Co1 Pd3 Si8 in R-3m by GGA-PBE -> electronic DOS in a window of about ±0.4 eV centered on the Fermi energy 0.272 states/eV per atom
Ag1 Sn2 in P6/mmm, P = 4 GPa by PET-OMAD-S (machine-learned potential) -> cell volume per atom 22.0 Å^3/atom
TiRu2Al in P4/mmm, +3% uniaxial strain along [001] by GGA-PBE -> electronic DOS in a window of about ±0.2 eV centered on the Fermi energy 0.632 states/eV per atom, Fermi-surface average of v$_F$ 3.808 10⁵ m/s, strain energy per atom 11.05 meV per atom, uniaxial stress σ (positive in tension) 8.091 GPa
Mg$_2$GeO$_4$ (magnesium orthogermanate) in P-3m1, -1% biaxial strain parallel to (0001) by GGA-PBE -> cell volume per atom 11.2 Å^3/atom [experimental value: unstrained Mg2GeO4 (Fd-3m): volume = 10.01 Å³/atom (diffraction)]
wurtzite gallium phosphide in P6$_3$mc, -0.8% biaxial strain parallel to (10-10) by GGA-PBE -> hole effective mass (harmonic mean over directions) 0.253 m_e, strain energy per atom 1.588 meV per atom, ⟨σ$_∥$⟩ (tension positive) -1.417 GPa [experimental value: unstrained GaP (F-43m): hole mass = 0.67 m_e (300 K)]
Bi1 O7 Rb1 V2 in Pmc2$_1$ by PBE+U -> maximum local spin moment 0.000 Bohr magnetons
HfTe$_5$ (hafnium pentatelluride), 2D sheet by r²SCAN -> computed bandgap 0.00 eV
Hf2Ti2VSi3 in Pm, +1.5% biaxial strain in the (010) plane by GGA-PBE -> a 5.288 Å, unit cell dimension b 3.645 Å, lattice parameter c 6.965 Å, density 7.275 g cm⁻³, mean NN distance 2.553 Å, shortest Hf–neighbor distance in the first coordination shell 2.696 Å
Li1 S2 Sb1 in P4/mmm by GGA-PBEsol (remark: doubtful) -> total energy with respect to the P-3m1 structure -22.64 meV per atom
O4 Ti1 V1 in Pc, applied [001]–[010] shear of +3.38% by DFT-LDA -> electronic DOS in a window of about ±0.4 eV centered on the Fermi energy 0.415 states/eV per atom, spin polarisation of the electronic states near the Fermi level 65.30 %, maximum local spin moment 0.719 Bohr magnetons
S2 Sn1 Zn1 in R3m by rev-vdW-DF2 -> hole effective mass (harmonic mean over directions) 0.645 m_e
AlNbO$_4$ (aluminum niobate) in P-4m2 by GGA-PBE -> cell volume per atom 10.1 Å^3/atom
Ca1 Hf2 O6 Sn1 in Amm2 by r²SCAN -> computed direct band gap 3.709 eV
Ba1 Mn2 O6 Y1 in C2/m by r²SCAN -> total magnetic moment per atom 0.70 Bohr magnetons per atom
Mg1 Mo1 O6 Pb2 in I4/m by GGA-PBE -> computed direct band gap 1.994 eV
Ag1 Cu1 Ni1 Sn1 in F-43m, +1.5% equibiaxial strain in (001), other strain components zero by GGA-PBE -> mean NN distance 2.742 Å, shortest Ni–neighbor distance in the first coordination shell 2.742 Å, maximum first-shell bond length around nickel 2.742 Å
Ge1 N4 Si1 Zn2 in P2$_1$, +0.5% biaxial strain parallel to (001) by DFT-LDA -> maximum first-shell bond length around nitrogen 2.029 Å, ε$_{zz}$ (z normal to the (001) plane) -0.353 %
YAg3 in Fm-3m, on the lattice of YCd3 by GGA-PBE -> electronic DOS in a window of about ±0.2 eV centered on the Fermi energy 0.603 states/eV per atom, Fermi-surface average of v$_F$ 6.084 10⁵ m/s, direction-averaged Drude plasma frequency 5.317 eV, orientation-averaged ρλ product 12.26 10⁻¹⁶ Ω m²
In2GaAlO6 in P-6m2 by MACE-MPA-0 (machine-learned potential) -> incompressibility 168 GPa
cubic strontium titanate in Pm-3m, +1.5% strain applied along the [111] axis by GGA-PBE -> a 3.943 Å, density 4.971 g cm⁻³, mean NN distance 2.131 Å, shortest O–neighbor distance in the first coordination shell 1.972 Å, maximum first-shell bond length around oxygen 1.972 Å, mean strain normal to the load axis -0.342 % [experimental value: unstrained SrTiO3 (Pm-3m): density = 5.12 g/cm³ (293 K); unstrained SrTiO3 (cubic perovskite, Pm-3m): a = 3.9 Å (ceramic, 298 K, powder XRD)]
Li3Sb in Fm-3m by GGA-PBEsol -> modulus of rigidity (Hill average) 27.89 GPa, E$_{Hill}$ 65.72 GPa, C11 48.99 GPa, C12 26.58 GPa, C44 50.45 GPa
Pb2 Se3 Sn1 in P-3m1 by SevenNet-0 (machine-learned potential) -> cell volume per atom 29.3 Å^3/atom
Au1 C2 N2 Na1 in R-3 by r²SCAN -> a 6.476 Å, lattice parameter c 25.57 Å, density 4.378 g cm⁻³, mean NN distance 1.524 Å, shortest Na–neighbor distance in the first coordination shell 2.472 Å, maximum first-shell bond length around sodium 2.575 Å
CaSrMn2O6 in P4/mmm by DFT-LDA (remark: not the ground state) -> maximum local spin moment 2.445 Bohr magnetons
Mg4 S2 Se1 Te1 in Cm by revPBE -> average electron effective mass 0.23 m_e
Mn3Ni6InGa2 in P-3m1, +2.4% biaxial strain in the (0001) plane, other dimensions held by GGA-PBE -> electronic DOS in a window of about ±0.4 eV centered on the Fermi energy 0.698 states/eV per atom, spin polarisation of the electronic states near the Fermi level -28.91 %, maximum local spin moment 3.463 Bohr magnetons, strain energy per atom 15.40 meV per atom, ⟨σ$_∥$⟩ (tension positive) 7.517 GPa
TiIrSi2 in P4/mmm by r²SCAN -> computed bandgap 0.00 eV
Ge1 Sn1 Te2 in R-3m, applied [1-100]–[0001] shear of +6.75% by PET-OMAD-S (machine-learned potential) -> strain energy per atom 20.52 meV per atom, shear stress σ$_s$ 3.481 GPa
Au2 Ga1 Li4 Pb1 in R3m by PW91 -> electronic DOS in a window of about ±0.2 eV centered on the Fermi energy 0.291 states/eV per atom
Ge1 S3 Se1 Sn1 in P1, +1.5% biaxial strain parallel to (001) by SevenNet-l3i5 (machine-learned potential) -> strain energy per atom 0.498 meV per atom, ⟨σ$_∥$⟩ (tension positive) 0.177 GPa
KFe2As2 in I4/mmm, -1% uniaxial strain along [100] by r²SCAN -> electronic DOS in a window of about ±0.2 eV centered on the Fermi energy 0.579 states/eV per atom, spin polarisation of the electronic states near the Fermi level -17.56 %, maximum local spin moment 1.424 Bohr magnetons
NaCoNbO4 in P4322 by PBE+U -> total magnetic moment per atom 0.00 Bohr magnetons per atom